Mg2AsH (P4/mmm) by DFT (PBEsol) → unit cell dimension a 4.215 Å, unit-cell edge length c 3.620 Å
ordered Hg0.25Zn0.75S0.5Se0.5 (Cm) by DFT (PBE) → unit cell dimension a 13.37 Å, b lattice parameter 4.043 Å, unit-cell edge length c 7.032 Å, conventional unit-cell parameter β 99.67 °
AlB2-type magnesium diboride (P6/mmm) by DFT-LDA → unit cell dimension a 3.039 Å, unit-cell edge length c 3.463 Å, volumetric mass density 2.753 g/cm³, average nearest-neighbor distance 1.991 Å, shortest interatomic distance d_min 1.755 Å [measured: a = 3.08, c = 3.51 Å (AlB2 type), density 2.6 g/cm³]
In2CTe (R3m), Sb substituting for Te, 1 in 7 by DFT (PBEsol) → unit cell dimension a 3.924 Å, unit-cell edge length c 21.79 Å, average bond length at the dopant site (4 nearest neighbors) 2.818 Å, relative change in mean atomic volume -0.688 %
TiMoAl6 (C2/m), substitutional Pb on the Mo site (Pb_Mo), on 1 of 6 sublattice sites by r2SCAN meta-GGA → unit cell dimension a 9.273 Å, b lattice parameter 3.857 Å, unit-cell edge length c 7.679 Å, average bond length at the dopant site (12 nearest neighbors) 2.941 Å, relative change in mean atomic volume 2.913 %
palladium silicide (P31m), substitutional Ge on the Si site (Ge_Si) (site 2 of 2), on 1 of 9 sublattice sites by DFT (PBE) → unit cell dimension a 6.535 Å, unit-cell edge length c 3.550 Å, average bond length at the dopant site (9 nearest neighbors) 2.548 Å, relative change in mean atomic volume 0.882 %
Cs2PtC2 (P-3m1) by DFT (PBEsol) → unit cell dimension a 5.584 Å, unit-cell edge length c 5.215 Å [measured: a = 5.63, c = 5.229 Å (diffraction)]
ilmenite sodium bismuthate, substitutional Li on the Na site (Li_Na), on 1 of 6 sublattice sites by DFT (PBE) → unit cell dimension a 5.654 Å, unit-cell edge length c 16.06 Å, average bond length at the dopant site (6 nearest neighbors) 2.411 Å, relative change in mean atomic volume -2.008 %
ordered Sb2S1.5Te1.5, substitutional Cl on the S site (Cl_S) (5-fold site) in a sheet, on 1 of 6 sublattice sites by DFT (PBE) → unit cell dimension a 4.235 Å, b lattice parameter 7.401 Å, thickness t measured between outermost atomic centres 7.245 Å, average bond length at the dopant site (5 nearest neighbors) 3.117 Å, per-atom area change ΔA/A0 4.953 %
TiTaGeSi3 (C2) by DFT (PBEsol) → unit cell dimension a 4.819 Å, b lattice parameter 8.325 Å, unit-cell edge length c 4.945 Å, volumetric mass density 7.387 g/cm³, average nearest-neighbor distance 2.555 Å, mean Ta–neighbor distance (10 nearest neighbors) 2.705 Å
La2CrAlO6 (R-3) by DFT (PBE) → unit cell dimension a 5.498 Å, unit-cell edge length c 13.28 Å
YSc4InN6 (C2) by DFT (PBE) → unit cell dimension a 5.652 Å, b lattice parameter 9.783 Å, unit-cell edge length c 5.663 Å
C40 niobium disilicide (P6_222) by DFT (PBEsol) → unit cell dimension a 4.771 Å, unit-cell edge length c 6.572 Å, volumetric mass density 5.731 g/cm³, average nearest-neighbor distance 2.573 Å, shortest interatomic distance d_min 2.557 Å [measured: a = 4.791, c = 6.588 Å (CrSi2 type), density 5.69 g/cm³]
ordered Hf0.5Zr0.5As2 (Pmn2_1) by DFT (PBEsol) → unit cell dimension a 3.661 Å, b lattice parameter 6.757 Å, unit-cell edge length c 8.965 Å
CoAuCuIn (F-43m), substitutional Al on the Au site (Al_Au), doped with 12.5% aluminum by DFT-LDA → unit cell dimension a 6.068 Å, average bond length at the dopant site (8 nearest neighbors) 2.510 Å, relative change in mean atomic volume -0.651 %
InBPSb (P3m1) by DFT (PBEsol) → unit cell dimension a 3.876 Å, unit-cell edge length c 6.597 Å, volumetric mass density 5.385 g/cm³, average nearest-neighbor distance 2.198 Å, mean B–neighbor distance (4 nearest neighbors) 2.264 Å